Computed values

Experimentally, Cu2NiSn (Fm-3m) has a volume of 13.26 Å³/atom (diffraction). At the r2SCAN level, Cu2NiSn in P4/mmm shows a volume of 13.4 Å³/atom. According to rev-vdW-DF2, Se2Zr in R-3m has a stiffness matrix element C44 of 3.20 GPa and a Poisson's ratio ν_H in the Hill approximation of 0.294.